Computed values

rhombohedral lithium tantalate (R$\bar{3}$c, rhombohedral), +2.25% [0001]/[1$\bar{1}$00] shear strain
functional: HSE06
calculated smallest direct gap: 4.852 eV
strain energy: 2.133 meV/atom
shear stress: 2.862 GPa
measured: unstrained LiTaO3 (R3c): smallest direct gap 4.9 eV (298 K)

SrCd2Sn2 (P21/m)
functional: PET-OMat-S (machine-learned potential)
formation enthalpy: -0.34 eV atom⁻¹

Pb2Bi2S3Po2 (P-3m1)
functional: rVV10
average volume per atom: 31.1 A^3/atom

tetragonal Hf$_{2}$Ge (I4/mcm, tetragonal), uniaxially strained by -1.5% along [110]
functional: r2SCAN
average volume per atom: 19.0 A^3/atom

B-Ta2O5 (C2/c), +1.5% biaxial strain in the (001) plane
functional: PBEsol
calculated band gap E$_{g}$: 3.07 eV
measured: unstrained Ta2O5 (phase not stated): band gap 4.2 eV (300 K)

ilmenite-type zinc metastannate, uniaxially strained by -2% along [0001]
functional: HSE06
calculated band gap E$_{g}$: 3.38 eV
measured: unstrained ZnSnO3 (R-3): optical gap 3.7 eV (at an unstated temperature, by optical absorption)

As4Se2S3 (C2/c)
functional: HSE06+D3(BJ)
average electron effective mass: 0.51 m0

tetragonal Bi$_{2}$OS$_{2}$ (P4/nmm, tetragonal), under 4 GPa pressure
functional: MVS
calculated band gap E$_{g}$: 1.14 eV
measured: Bi2OS2 (tetragonal layered, CeOBiS2 type, P4/nmm) at ambient pressure: band gap 0.99 eV (powder, diffuse reflectance)

tetragonal Ti$_{3}$Ru$_{2}$Cu (I4/mmm, tetragonal), I4/mmm ordered phase, 67% dissimilar pairs
functional: r2SCAN
density of electronic states g(E) within roughly 0.4 eV on either side of the Fermi level: 0.638 states/eV per atom
E − E(P4/mmm ordering): 15.63 meV/atom

trigonal MgCdZn$_{4}$O$_{6}$ (P3, trigonal)
functional: LDA
remark: doubtful: it includes the strain energy of another functional's geometry
formation enthalpy: -1.80 eV atom⁻¹

orthorhombic calcium orthostannate (Pbam, orthorhombic), (010) biaxial strain, ε$_{∥}$ = +3%, ε$_{⊥}$ = 0
functional: PBEsol+D3(BJ)
average electron effective mass: 0.35 m0

rhombohedral ordered MgS$_{0.2}$Se$_{0.2}$Te$_{0.6}$ (R3m, rhombohedral), uniaxially strained by -2.4% along [1$\bar{1}$00]
functional: PBEsol
average electron effective mass: 0.20 m0

triclinic C$_{4}$H$_{5}$NO$_{4}$Se (P$\bar{1}$, triclinic), in the C$_{4}$H$_{5}$NO$_{4}$S lattice
functional: DD-RSH-CAM
calculated smallest direct gap: 5.793 eV

NiAg2Al3 (P3m1), on the lattice of NiAg2In3
functional: SCAN
density of electronic states g(E) within roughly 0.2 eV on either side of the Fermi level: 0.424 states/eV per atom

BaRh2O6 (P-31m)
functional: HSE06
calculated band gap E$_{g}$: 0.00 eV

Ag5Al2 (I4/mmm), at 2.5 GPa
functional: MS0
density of electronic states g(E) within roughly 0.2 eV on either side of the Fermi level: 0.222 states/eV per atom

A15 Zr3Au (Pm-3n), +3% biaxial strain in the (111) plane
functional: r2SCAN
unit-cell parameter a: 5.563 Å
ρ$_{calc}$: 9.105 g/cc
nearest-neighbor distance averaged over all atoms: 2.846 Å
smallest first-neighbour distance of gold: 3.036 Å
longest Au–neighbour distance in the first coordination sphere: 3.181 Å
out-of-plane strain ε$_{⊥}$ for the (111) orientation: -3.285 %
measured: unstrained Zr3Au (A15, Pm-3n): a = 5.482 Å

monoclinic Ir$_{4}$In$_{3}$Sn$_{3}$ (P2/m, monoclinic)
functional: HSE06
bulk modulus B$_{0}$: 158 GPa

MAX-phase Mo$_{2}$GaC
functional: PBEsol
density of electronic states g(E) within roughly 0.2 eV on either side of the Fermi level: 0.565 states/eV per atom

cubic TaNi$_{7}$ (Fm$\bar{3}$m, cubic)
functional: PBEsol
magnetic moment: 0.11 μB per atom

tetragonal CaLaAuGa (P4/nmm, tetragonal)
functional: r2SCAN
average volume per atom: 25.5 A^3/atom

β-tin
functional: PBEsol
density of electronic states g(E) within roughly 0.2 eV on either side of the Fermi level: 0.467 states/eV per atom
average Fermi velocity: 12.85 10⁵ m/s
E − E(diamond structure): -26.73 meV/atom

tetragonal Pt$_{5}$NiPdSi$_{2}$ (I$\bar{4}$m2, tetragonal), +0.5% (001) biaxial strain
functional: PBEsol
average volume per atom: 15.6 A^3/atom

Ac2HfN2Te2 (I4/mmm)
functional: SevenNet-0 (machine-learned potential)
Hill shear modulus: 35.32 GPa
Hill Young's modulus E$_{H}$: 93.66 GPa
C$_{11}$: 176.8 GPa
C$_{12}$: 102.0 GPa
C$_{13}$: 46.54 GPa
C$_{33}$: 110.8 GPa